We ran r2SCAN on CdHg2MgTe4 in No. 121 and found that its net magnetization is 0.00 μ_B/atom.
We ran r2SCAN+rVV10 on In8La2Ru in No. 123 and found that its net magnetization is 0.00 μ_B/atom.
When orthorhombic lanthanum yttrium oxide is calculated with r2SCAN+rVV10, the net magnetization is 0.00 μ_B/atom.
We ran r2SCAN on GeNi15Zn4 in No. 123 and found that its net magnetization is 0.32 μ_B/atom.
When α-calcium is calculated with revTPSS, the net magnetization is 0.00 μ_B/atom.
When AgGaSe4Zn2 in No. 121 is calculated with HSE06, the net magnetization is 0.00 μ_B/atom.
We ran r2SCAN on Ba2Ge5Zn3 in No. 115 and found that its net magnetization is 0.00 μ_B/atom.
When CuHoMg in No. 189 is calculated with r2SCAN (remark: 4f moments left out), the net magnetization is 0.00 μ_B/atom.
When Bi3GeS6 in Cmc21 is calculated with r2SCAN+rVV10, the net magnetization is 0.00 μ_B/atom.
We ran r2SCAN on BaPd2P4 in I4/mmm and found that its net magnetization is 0.00 μ_B/atom.
We ran r2SCAN on CaSn4Te5 in R-3m and found that its net magnetization is 0.00 μ_B/atom.
When K2ZnSnSe4 in I-42m is calculated with r2SCAN, the net magnetization is 0.00 μ_B/atom.
When BaO3Zn2 in No. 71 is calculated with r2SCANh, the net magnetization is 0.00 μ_B/atom.
We ran r2SCAN+rVV10 on Al3N4Sc in No. 38 and found that its net magnetization is 0.00 μ_B/atom.
When Sr8VMn15Sb16 in Cm is calculated with r2SCAN+rVV10, the net magnetization is 0.05 μ_B/atom.
When GeHHoOs in No. 129 is calculated with HSE06 (remark: 4f moments left out), the net magnetization is 0.00 μ_B/atom.
We ran HSE06 on AsBeGeP in No. 24 and found that its net magnetization is 0.00 μ_B/atom.
We ran HSE06 on LiO8Tl5 in No. 216 and found that its net magnetization is 0.00 μ_B/atom.
When CInZr2 MAX phase in No. 194 is calculated with r2SCAN+rVV10, the net magnetization is 0.00 μ_B/atom.
When AgP2Se6V in No. 1 is calculated with r2SCAN+rVV10, the net magnetization is 0.20 μ_B/atom. Experiment gives AgP2Se6V (C2) a saturation moment per atom of 0.15 μB (isothermal magnetization).
When rocksaline MgMoN2 is calculated with r2SCANh, the net magnetization is 0.00 μ_B/atom.
We ran r2SCAN+rVV10 on Ag24P7PtTe32 in No. 1 and found that its net magnetization is 0.00 μ_B/atom.
We ran r2SCAN+rVV10 on Ge16In16PdTe47 in No. 8 and found that its net magnetization is 0.00 μ_B/atom.
When Cd15InSe16 in Im-3m is calculated with B3LYP, the net magnetization is 0.00 μ_B/atom.
When CdMgSeTe in No. 160 is calculated with HSE06+D3, the net magnetization is 0.00 μ_B/atom.
We ran r2SCAN on PdW31 in No. 225 and found that its net magnetization is 0.00 μ_B/atom.
We ran r2SCAN on Hf2N3Sm in No. 139 (remark: 4f moments left out) and found that its net magnetization is 0.00 μ_B/atom.
We ran HSE06+D3 on I4Pd4Te3 in No. 2 and found that its net magnetization is 0.00 μ_B/atom.
When Bi2O6Te in No. 15 is calculated with HSE06, the net magnetization is 0.00 μ_B/atom.
When AgV3O8 in P21/m is calculated with HSE06, the net magnetization is 0.00 μ_B/atom.
When Ir3NiY2 in No. 166 is calculated with r2SCAN, the net magnetization is 0.00 μ_B/atom.
We ran HSE06 on half-Heusler titanium nickel tin and found that its net magnetization is 0.00 μ_B/atom.